Simulation summary

## face-centered cubic Pt
PET-OMat-S (machine-learned potential) results
bulk modulus K: 250 GPa
measured: bulk modulus 278.3 GPa (fcc)

## zinc-blende BP (space group F-43m)
PET-OMat-S+D3(BJ) (machine-learned potential) results
bulk modulus K: 160 GPa
measured: bulk modulus 173 GPa

## cubic Ag4In7Sn (space group P-43m)
MACE-MPA-0 (machine-learned potential) results
bulk modulus K: 43 GPa

## tetragonal Ag2CoSn (space group P4/nmm)
PET-OMat-S (machine-learned potential) results
bulk modulus K: 93 GPa

## wurtzite AlN
PET-MAD-S 1.6+D3(BJ) (machine-learned potential) results
bulk modulus K: 199 GPa
measured: bulk modulus 220 GPa (wurtzite)

## hexagonal CdTe
MACE-MPA-0+D3(BJ) (machine-learned potential) results
bulk modulus K: 38 GPa
measured: CdTe (zincblende, F-43m): bulk modulus 42 GPa (powder, high-pressure XRD)

## PbSiGe2 (space group P-4m2)
DFT-PBEsol results
remark: doubtful: differences from other cells or methods may come from unequal k-meshes, smearings or other settings
bulk modulus K: 56 GPa

## rhombohedral Mg5ZnSe6 (space group R3)
DFT-PBE results
bulk modulus K: 46 GPa

## tetragonal SnGeS2 (space group P4/mmm)
DFT-PBE results
bulk modulus K: 58 GPa

## trigonal GeBi2Sb2Te7 (space group P-3m1)
DFT (LDA) results
bulk modulus K: 44 GPa

## 2H-WSe2 (space group P63/mmc)
rev-vdW-DF2 results
bulk modulus K: 50 GPa
measured: bulk modulus 72 GPa

## In3PAs2 (space group C222)
MACE-MPA-0 (machine-learned potential) results
bulk modulus K: 58 GPa

## tetragonal Ga2PSb (space group P-4m2), lattice fixed to that of In2PSb
DFT-PBEsol results
remark: doubtful
bulk modulus K: 15 GPa

## trigonal PbHg2SSe2 (space group P-3m1)
DFT-PBE results
bulk modulus K: 55 GPa

## rhombohedral CdHg4S5 (space group R3m)
Stillinger-Weber (force field) results
bulk modulus K: 67 GPa

## TlBr (space group Fm-3m), on the lattice of TlI
DFT-PBE results
bulk modulus K: 7 GPa
measured: unstrained TlBr (CsCl type, Pm-3m): bulk modulus 21.3 GPa (300 K, isothermal, converted from adiabatic value)